First-principles data

When tetragonal K3TaBi2O9 [P4/mmm] (in the unit cell of K3TaNb2O9) is calculated with TPSS, the calculated energy band gap is 0.00 eV. We ran PBEsol on monoclinic Ta3V3B8 [Cm] (-3.6% equibiaxial strain in (001)) and found that its DOS within ~0.4 eV of EF is 0.346 states/eV per atom, its strain-induced change in total energy is 52.55 meV/atom and its mean in-plane stress σ∥ (positive = tensile) is -25.86 GPa. We ran WC on cubic LaAlO3 [Pm-3m] (applied [001]–[110] shear of +3.38%) and found that its strain-induced change in total energy is 6.323 meV/atom and its shearing stress is 5.565 GPa. We ran r²SCAN on orthorhombic La2LuAl3O9 [Cmmm] (at 6 gigapascals) and found that its unit cell dimension a is 5.253 angstrom, its length of lattice vector b is 15.73 angstrom, its lattice parameter c is 3.708 angstrom, its calculated density is 7.346 g/cm^3, its mean nearest-neighbour distance is 1.998 angstrom and its smallest first-neighbour distance of aluminum is 1.845 angstrom. We ran r²SCAN on cubic ThC [Fm-3m] (in the unit cell of ThN) (remark: without LO-TO splitting) and found that its ω_max(Γ) is 267 cm-1. We ran r²SCAN on orthorhombic NbTaRuCo5 [Pmm2] (at 5 gigapascals) and found that its longest Nb–X distance (X = first-shell neighbor) is 2.605 angstrom and its relative volume change is -1.791 %. We ran PBE on marcasite-type RuAs2 [Pnnm] and found that its cell volume per atom is 17.2 Å3/atom. Experiment gives it a volume of 16.61 Å³/atom (diffraction). We ran PBE on LiInO2 [I41/amd] and found that its cell volume per atom is 11.6 Å3/atom. When monoclinic Sc5AlN6 [C2/m] is calculated with PET-OMat-S (machine-learned potential) (remark: without LO-TO splitting), the ω_max(Γ) is 681 cm-1. We ran MACE-MPA-0+D3(BJ) (machine-learned potential) on trigonal In4ClI3 [P3m1] and found that its lowest Γ-point phonon frequency excluding acoustic modes (imaginary reported as negative) is 16.71 cm-1. When B2 AlRu is calculated with rev-vdW-DF2, the B0 is 211 GPa. As measured, it has a bulk modulus of 208 GPa (polycrystal, experimental column of Table 8). When cubic TiLi2Al [Fm-3m] is calculated with PBEsol, the heat of formation is 0.08 eV atom⁻¹. When zinc blende ZnSe is calculated with PBE+D3 (remark: without LO-TO splitting), the ω_max(Γ) is 211 cm-1. In the lab, it shows a highest zone-centre phonon of 205 cm⁻¹ (zinc blende, powder, 300 K, Raman scattering). When PdS [P63mc] is calculated with LDA, the DOS within ~0.2 eV of EF is 0.888 states/eV per atom and the average Fermi velocity is 4.277 10⁵ m/s. When hexagonal CuIn2SnO6 [P-6m2] (at 10 gigapascals) is calculated with PBEsol, the net magnetic moment μ is 0.10 Bohr magnetons per atom. When ZrNi2Sb [P63/mmc] is calculated with PBEsol, the heat of formation is -0.62 eV atom⁻¹. When tetragonal Ni2HgSi [P4/mmm] (at 4 gigapascals) is calculated with PBE, the cell volume per atom is 13.2 Å3/atom. We ran rev-vdW-DF2 on monoclinic W2Zr2SeTe7 [Pm] and found that its heat of formation is -0.42 eV atom⁻¹. We ran PBEsol on theta-Al2O3 [C2/m] (ε_biax = -3% in the (001) plane, all other strains zero) (remark: doubtful) and found that its strain-induced change in total energy is 25.04 meV/atom. We ran PBE on monoclinic PtNi3Ti2Si2 [Pm] and found that its DOS within ~0.2 eV of EF is 0.473 states/eV per atom. When rhombohedral BaB2ZrO6 [R-3] (+1% equibiaxial strain in (0001)) is calculated with PBEsol, the strain-induced change in total energy is 1.627 meV/atom and the mean in-plane stress σ∥ (positive = tensile) is 2.137 GPa. We ran PBE+rVV10L on trigonal AuScAsCl [P3m1] (remark: doubtful: it includes the strain energy of another functional's geometry) and found that its heat of formation is -0.69 eV atom⁻¹. When trigonal ZrSi3C2Ge2 [P3m1] is calculated with rev-vdW-DF2, the cell volume per atom is 15.6 Å3/atom. We ran PBE+D3(BJ) on a nanosheet of InGaO2 (remark: doubtful: it includes the strain energy of another functional's geometry) and found that its heat of formation is -1.13 eV atom⁻¹. We ran PBE on orthorhombic ScVSi2 [Pmma] and found that its cell volume per atom is 15.3 Å3/atom. We ran PBE on monoclinic Pt8GeSi7 [Cm] and found that its heat of formation is -0.64 eV atom⁻¹. We ran PBE on scheelite-type AgTcO4 [I41/a] (+1% uniaxial strain along [001]) and found that its cell volume per atom is 14.6 Å3/atom. Experiment gives unstrained AgTcO4 (I41/a) a volume of 13.84 Å³/atom (100 K, diffraction). When In2S3 [Imm2] is calculated with PBEsol+D3 (remark: doubtful: it includes the strain energy of another functional's geometry), the ΔE relative to I41/amd is 67.31 meV/atom. We ran PBE on tetragonal Hg2SSe [P-4m2] and found that its calculated density is 7.362 g/cm^3, its mean nearest-neighbour distance is 2.637 angstrom, its unit cell dimension a is 4.337 angstrom, its lattice parameter c is 6.142 angstrom and its mean bond length between the Hg site and its 4 nearest neighbours is 2.658 angstrom. We ran PBEsol on tetragonal HfTiO4 [P4/nbm] (-2.4% equibiaxial strain in (001)) (remark: doubtful) and found that its harmonic average of the effective mass of holes over crystal directions is 3.196 m₀ and its strain-induced change in total energy is 18.32 meV/atom. We ran GW (G0W0@PBE) on trigonal Ga2AlN3 [P3m1] and found that its calculated smallest direct gap is 3.382 eV. Measurements on Ga2AlN3 (alloy, P63mc) find a band gap of 4.09 eV (film, photoluminescence peak). We ran r²SCAN on orthorhombic Ba3Ti2SnO9 [Cmmm] (under uniaxial strain of -1.2% in the [100] direction) and found that its longest Ba–X distance (X = first-shell neighbor) is 2.906 angstrom and its strain averaged over the two transverse directions is 0.283 %.